Calculated properties

1. PuB2C (space group R-3m): r2SCAN calculated band gap 0.00 eV [measured: band gap = 0 eV (a metal, no gap)]
2. Ba2PtIn3 (space group Cm): r2SCAN volume per atom 30.7 Å³ per atom
3. CaY2Te4 (space group P2/m): r2SCAN magnetic moment 0.00 μB per atom
4. Er2Fe3Al (space group R-3m): r2SCAN mass density 8.69 g/cm³, E_compound − E_competing phases 20 meV atom⁻¹, D(EF) 0.70 per eV per atom
5. Sr3Y4O9 (space group R32): r2SCAN mass density 4.91 g/cm³, E_compound − E_competing phases 80 meV atom⁻¹, atomisation energy per atom 6.43 eV atom⁻¹
6. CaAl12O19 (space group P6_3mc): r2SCAN compression modulus 202 GPa
7. ScTi2N (space group R-3m): r2SCAN (remark: the magnetic order is undecided) magnetic moment 0.00 μB per atom
8. ZrTeS (space group P3m1): Boltzmann equation in r²SCAN+rVV10 (remark: without scattering by electrons) lattice thermal conductivity anisotropy ratio κ_max/κ_min at 300 K (BTE, r2SCAN) 6.37, smallest principal value of the lattice thermal conductivity tensor at 300 K from the Boltzmann transport equation with r²SCAN 1.91 W m⁻¹ K⁻¹, isotropically averaged lattice contribution to the thermal conductivity at 300 K (vdW-corrected r2SCAN) 8.7 W m⁻¹ K⁻¹